According to r2SCAN, delafossite PtCoO2 ([1-100], [11-20] shear strain component = +1.5%) has a density of states within about 0.2 eV of the Fermi energy of 0.118 states/eV per atom, a directionally averaged bare plasma frequency of 4.824 eV, a ⟨ρλ⟩ (orientational average) of 22.30 10⁻¹⁶ Ω m², a strain energy per atom of 0.768 meV atom⁻¹ and a τ of 1.641 GPa.
At the HSE06 level, cesium gold iodide (Cs3AuI2) (space group I4/mmm, No. 139) shows a volume per atom of 57.5 Å³/atom.
According to r2SCAN+D4, La2AlInO6 (space group R-3) (remark: doubtful: the cell and its end members may not have kept one structure) has a mixing enthalpy with respect to R-3c LaAlO3 and R-3c LaInO3 of 25.09 meV atom⁻¹.
At the r2SCAN+D4 level, SiP (space group P-3m1, No. 164) shows a calculated bandgap energy of 0.74 eV. Measurements on SiP (Cmc21) find a band gap of 1.71 eV.